Simulation summary

At the PBEsol level, 4H-zinc(II) sulfide (space group P6_3mc, No. 186) shows a V/N of 19.2 Å³/atom. In the lab, it shows a volume of 19.81 Å³/atom (4-layer polytype, diffraction).
At the PET-OMat-S (machine-learned potential) level, Nb2NaLiSe6 (space group Amm2, No. 38) shows a V/N of 35.5 Å³/atom.